First-principles data

crystal & symmetry & case & theory & remark & result & observed \\
\hline
orthorhombic Mg2PdO4 & Cmmm, No. 65 & - & HSE06 & - & calculated largest E_g near the Fermi energy 3.540 eV; calculated E_gap (HOMO-LUMO) 3.540 eV & - \\
monoclinic InAl4P2Sb3 & Cm, No. 8 & - & PET-MAD-S 1.6+D3(BJ) (machine-learned potential) & - & volume 26 Å3/atom & - \\
monoclinic In3Al2P5 & Cm, No. 8 & - & PBE0-1/3 & - & calculated energy band gap 3.2 eV & In3Al2P5 (alloy, P63mc): band gap = 2.23 eV (nanostructure, 300 K, photoluminescence) \\
wurtzite-derived magnesium germanium nitride & - & Ir incorporated on the Ge sublattice, 1 in 8 & HSE06 & doubtful & calculated largest E_g near the Fermi energy 1.496 eV & MgGeN2 (Pna21): band gap = 4.28 eV (film, optical transmittance) \\
Sc8Rh4Co2NiPd & P2/m & - & PET-OMat-S (machine-learned potential) & - & volume 17 Å3/atom & - \\
tetragonal KLiSe & P4/nmm, No. 129 & - & vdW-DF2 & - & volume 26 Å3/atom & volume = 24.62 Å³/atom (diffraction) \\
monoclinic Y3CoTe (010) surface & P21/m, No. 11 & 11.6 Å film & PBEsol & - & specific surface energy 1.2 J/m^2 & - \\
HoCuS2 & Pnma & - & HSE06 & not the ground state & magnetization M 1.0 Bohr magnetons per atom & - \\
triclinic SrMg9Pd3 & P-1, No. 2 & neutral Pd vacancy (next to 10 Mg), 26-atom cell, from the pure elements & PBEsol & - & defect formation energy 2.3 eV & - \\
tetragonal La2RhIn8 & P4/mmm, No. 123 & Ag incorporated on the In sublattice (site 2 of 3), 12.5% Ag & rev-vdW-DF2 & doubtful: the average over energy may be far from the value at the Fermi level itself, and can even change the other way & electronic DOS in a window of about ±0.4 eV centered on the Fermi energy 0.447 states/eV per atom & - \\
cubic Sc6Ga2O & Fm-3m, No. 225 & neutral Sc-on-Ga antisite defect, 36-atom cell, from the pure elements & AM05 & doubtful: it includes the strain energy of another functional's geometry & defect formation energy 2.0 eV & - \\
Ag2In2SiSe6 & Cc & neutral Se vacancy (site 4 of 6), 44-atom cell & HSE06 & - & greatest distance moved by any host atom 1.364 Å & - \\